## Ga3SeS2 (C2/m)
HSE06@PBE results
calculated E_g^dir: 2.026 eV

## ordered AlP0.5As0.5 (Pmn21), +1.6% equibiaxial strain in (001), other strain components zero
GW (G₀W₀@PBE) results
calculated E_g^dir: 2.377 eV

## ordered W0.75Mo0.25STe (P3m1), (0001) in-plane biaxial strain of -2%
PBE results
remark: doubtful: the gap is so narrow that the bands may be crossed or inverted
calculated E_g^dir: 0.332 eV

## monoclinic zirconia (P21/c)
HSE06@PBE results
calculated E_g^dir: 5.601 eV
measured: smallest direct gap = 5.3 eV (monoclinic, electron energy loss spectroscopy)

## Al4NPAs2 (Cm)
r2SCAN results
calculated E_g^dir: 0.502 eV

## HfZr3Se8 (I-42m)
PBE results
calculated E_g^dir: 0.735 eV

## CsTlAs2F12 (P-1)
WC results
calculated E_g^dir: 5.005 eV

## aluminum tantalate (I-4m2)
r2SCAN results
calculated E_g^dir: 2.981 eV